Calculated properties

When LaSbSm (I4/mmm) is calculated with r2SCAN, the atomic volume is 32.0 Å³ per atom.
When Mg3V2O5 (P2) is calculated with r²SCAN+U, the atomic volume is 9.6 Å³ per atom.
We ran r²SCAN+rVV10 on perovskite CuF$_3$Rb (I4/mcm) and found that its atomic volume is 13.8 Å³ per atom.
When As$_2$Ba (C2/c) is calculated with r²SCAN+rVV10, the atomic volume is 31.1 Å³ per atom. In experiments on As2Ba (Pc), the volume is 28.99 Å³/atom (diffraction).